| Compound | Symmetry | Method | Remark | Result | experimental value |
|---|---|---|---|---|---|
| InAuO | Cmme | AM05 | doubtful: it relaxed to a cell whose proportions differ from the given one's by over 8% | calculated E_gap 0.00 eV | - |
| NiPtCoFe | #6 | r2SCAN meta-GGA | - | net spin moment 1.46 μ_B/atom | Fe0.25Co0.25Ni0.25Pt0.25 (alloy, Fm-3m): saturation moment per atom = 1.464 μB (magnetization isotherm at 50 K) |
| BiSb | R3m | HSE06 hybrid DFT | - | calculated E_gap 0.16 eV | - |
| Ti | P6/mmm | GGA-PBEsol | - | unit cell dimension a 4.507 Å; lattice constant c 2.796 Å; density ρ 4.850 g/cc; average nearest-neighbor distance ⟨dNN⟩ 2.666 Å; shortest Ti nearest-neighbor distance 2.602 Å | a = 4.625, c = 2.813 Å (ω, hexagonal, 298 K); Ti (hex, P63/mmc): density = 4.51 g/cm³ |